* Th2Os2Ga (space group C2/c): r2SCAN+rVV10 modulus of elasticity in shear 40 GPa, elastic modulus 110 GPa
* SiS2 (space group P2_1/c, monoclinic): r2SCAN+rVV10 volume per atom 24.4 Å³/atom; vs experiment: SiS2 (I-42d): volume 21.34 Å³/atom (diffraction)
* FeTaTe3 (space group P2_1/m, monoclinic): r2SCAN+rVV10 exfoliation energy normalised by in-plane area 20.71 meV Å⁻²
* HfZr2O (space group Pnna), (010) surface: r2SCAN meta-GGA workfunction 4.13 eV
* Cu24Ta7PSe32 (space group P-43m, cubic): r2SCANh enthalpy of formation -0.59 eV atom⁻¹
* La2Ir2Ga (space group C2/c, monoclinic): r2SCAN meta-GGA modulus of elasticity in shear 26 GPa, elastic modulus 71 GPa
* NbFeAl (space group Cmcm, orthorhombic): r2SCAN meta-GGA enthalpy of formation -0.30 eV atom⁻¹
* (111)-oriented BaLa4Ag5 surface (space group P4/mmm, tetragonal): r2SCAN meta-GGA surface energy 0.78 J/m2
* (10-10)-oriented SrTiSi3O9 surface (space group P-6c2, hexagonal): r2SCAN meta-GGA (remark: may be polar) surface energy 1.42 J/m2
* (10-12)-oriented Mg2Cu3Ge surface (space group P6_3/mmc, hexagonal): RPBE DFT (RPBE) adsorption energy for H* -0.154 eV
* La2IrCu3 (space group Fmmm, orthorhombic), neutral vacancy on the La sublattice: r2SCAN meta-GGA change in net spin moment caused by a single vacancy 0.00 μ_B
* ordered V3Ge0.5Si0.5 (space group Pm-3, cubic): DFT (PBEsol) magnetic moment per atom 0.00 Bohr magnetons per atom
* karrooite (MgTi2O5) (space group Cmcm): HSE06 hybrid DFT calculated electronic band gap 4.49 eV; vs experiment: band gap 3.6 eV (298 K)
* YIn(BO3)2 (space group R-3, rhombohedral): HSE06 hybrid DFT minimum direct CB1–CB2 splitting near the CBM (HSE06, up to 5 eV) 2.14 eV
* CaPd2Al3 (space group P6/mmm), (11-21) surface: r2SCAN meta-GGA workfunction 4.01 eV
* La3Si2 (space group P4/mbm, tetragonal): r2SCAN+rVV10 volume per atom 27.9 Å³/atom